compound  space group  theory  theoretical band gap [eV]  experiment
LuCu4Se2I3  P3m1  HSE06 hybrid DFT  1.7  -
PbTe  P63/mmc  HSE06 hybrid DFT  1.0  PbTe (phase not stated): band gap 0.3 eV (298 K, from conductivity slope or optical absorption edge, not stated which)
BaHg2P2  P-3m1  HSE06 hybrid DFT  0.0  -
KGa2Al2  I4/mmm  r2SCAN meta-GGA  0.0  -
IrSi2As3  P21/m  HSE06 hybrid DFT  0.0  -
LiBeSb  R3m  HSE06 hybrid DFT  1.4  -
CsScTi2O6  Imm2  r2SCAN meta-GGA  3.3  -
GeSeF2  I-4m2  HSE06 hybrid DFT  0.5  -
CaGa2Te4  I422  HSE06 hybrid DFT  0.8  -
K3NbO4  Pmn21  GW (G0W0 from r2SCAN)  6.3  -
rucklidgeite (PbBi2Te4)  R-3m  HSE06 hybrid DFT  0.9  band gap 0.23 eV (an indirect gap, at 17 K, by angle-resolved photoemission, on a single crystal)
In2ZrS4Cl2  C2/m  HSE06 hybrid DFT  2.0  -
Ga6S7  P3m1  DD-RSH-CAM with spin-orbit coupling  2.3  -
Ag4CuI4Br  P21  HSE06 hybrid DFT  2.4  -
(NO2)(ClF2)  P2/m  HSE06 hybrid DFT  3.5  -
AgBiP2S6  C2  HSE06 hybrid DFT  2.7  AgBiP2S6 (P-1): band gap 1.7 eV (powder, 295 K, diffuse reflectance)
Cs2AgAsBr6  Fm-3m  r2SCAN+rVV10  0.9  -
CaRuBeH6  P3m1  HSE06 hybrid DFT  4.1  -
CsBi2F7  R-3m  HSE06 hybrid DFT  5.9  -
Zr3Ru3SbAs2  P-62m  r2SCAN meta-GGA  0.0  -
NbRhSb  P63mc  r2SCAN meta-GGA  0.0  -
Mg4As2Se  R-3m  HSE06 hybrid DFT  1.9  -
CaSnN2  R-3m  G0W0 with spin-orbit coupling  2.8  band gap 2.3 eV (UV-vis diffuse reflectance)
BaSi  Cmcm  HSE06 hybrid DFT  0.0  -